{"formula": "HgPbSSe", "sg": "P3m1", "xc": "GGA-PBEsol", "remark": "doubtful", "⟨ε_∞⟩": 13.31, "n_avg (long-wavelength limit, mean over directions)": 3.649}
{"formula": "Ca2BaSiO5", "sg": "P-42m", "xc": "DFT-LDA", "⟨ε_∞⟩": 3.487, "n_avg (long-wavelength limit, mean over directions)": 1.867, "birefringence (n_e − n_o)": 0.001}
{"formula": "matlockite-type BaFCl", "sg": "P4/nmm", "measured": "refractive index 1.64 (tetragonal, single value)", "xc": "HLE16", "⟨ε_∞⟩": 2.463, "n_avg (long-wavelength limit, mean over directions)": 1.570, "birefringence (n_e − n_o)": -0.011}
{"formula": "zinc-blende beryllium selenide", "sg": "F-43m", "case": "at 5 GPa", "measured": "BeSe (F-43m) at ambient pressure: electronic permittivity 6.1", "xc": "r2SCAN+D4", "⟨ε_∞⟩": 5.657, "n_avg (long-wavelength limit, mean over directions)": 2.378, "birefringence (n_e − n_o)": 0.000}
{"formula": "GeAlSbSe", "sg": "P3m1", "xc": "EV93", "remark": "doubtful", "⟨ε_∞⟩": 9.075, "n_avg (long-wavelength limit, mean over directions)": 3.012}
{"formula": "AuIn2ScO6", "sg": "P-1", "xc": "GGA-PBEsol", "⟨ε_∞⟩": 5.998, "n_avg (long-wavelength limit, mean over directions)": 2.449}
{"formula": "Na2YAgBr6", "sg": "R3", "xc": "r2SCAN meta-GGA", "⟨ε_∞⟩": 3.057, "n_avg (long-wavelength limit, mean over directions)": 1.748, "birefringence (n_e − n_o)": -0.106}
{"formula": "Sc2Sr3O5Te", "sg": "P4/mmm", "xc": "DFT-LDA", "⟨ε_∞⟩": 5.274, "n_avg (long-wavelength limit, mean over directions)": 2.296, "birefringence (n_e − n_o)": -0.036}
{"formula": "NaGeCl3", "sg": "R3c", "xc": "DFT-LDA", "remark": "doubtful", "⟨ε_∞⟩": 2.902, "n_avg (long-wavelength limit, mean over directions)": 1.703, "birefringence (n_e − n_o)": -0.027}
{"formula": "Cd2MgBeTe4", "sg": "P-42m", "xc": "DFT-LDA", "remark": "doubtful", "⟨ε_∞⟩": 7.890, "n_avg (long-wavelength limit, mean over directions)": 2.809, "birefringence (n_e − n_o)": 0.018}
{"formula": "epsilon-bismuth sesquioxide", "case": "+1.5% biaxial strain in the (100) plane", "measured": "unstrained Bi2O3 (P21/c): refractive index 2.45 (at 589 nm)", "xc": "r2SCAN+D3(BJ)", "⟨ε_∞⟩": 5.096, "n_avg (long-wavelength limit, mean over directions)": 2.257}
{"formula": "ZnSr3N2O", "sg": "P4/mmm", "xc": "GGA-PBEsol", "remark": "doubtful", "⟨ε_∞⟩": 5.752, "κ_l,avg (300 K) [W/m-K]": 5.124, "lattice thermal conductivity perpendicular to the c axis at room temperature [W/m-K]": 5.157, "κ_L,c(300 K) [W/m-K]": 5.057, "mean phonon thermal conductivity κ_ph at room temperature, excluding phonon-isotope scattering [W/m-K]": 5.202, "n_avg (long-wavelength limit, mean over directions)": 2.398}
{"formula": "TaBaNO2", "sg": "P4mm", "xc": "GGA-PBEsol", "remark": "doubtful", "⟨ε_∞⟩": 6.375, "n_avg (long-wavelength limit, mean over directions)": 2.525}
{"formula": "Rb2FrBr3", "sg": "P-3m1", "xc": "HLE16", "⟨ε_∞⟩": 2.085, "n_avg (long-wavelength limit, mean over directions)": 1.444, "birefringence (n_e − n_o)": 0.004}
{"formula": "InRb2SbTe4", "sg": "P2/m", "xc": "r2SCAN meta-GGA", "remark": "doubtful", "⟨ε_∞⟩": 9.500, "n_avg (long-wavelength limit, mean over directions)": 3.082}
{"formula": "InFrO2", "sg": "I-42d", "case": "+1% uniaxial strain along [100]", "xc": "r2SCAN+D3(BJ)-ATM", "⟨ε_∞⟩": 3.730, "n_avg (long-wavelength limit, mean over directions)": 1.931}